Calculations on CaAg2 (Imma) (+1.5% biaxial strain in the (010) plane) with BEEF-vdW yield a volume of 25.1 Å³ per atom. When unstrained CaAg2 (Imma) is measured, the volume is 23.05 Å³/atom (diffraction). With hybrid DFT (HSE06), we obtain for Ca2AuGa (Fm-3m) a volume of 24.5 Å³ per atom. With DFT (PBEsol), we obtain for CdInGaSe2Te2 (C2) (+1.2% uniaxial strain along [001]) a volume of 30.3 Å³ per atom. Calculations on rhombohedral AlBiO₃ (#148) with DFT (r2SCAN) yield a volume of 14.8 Å³ per atom.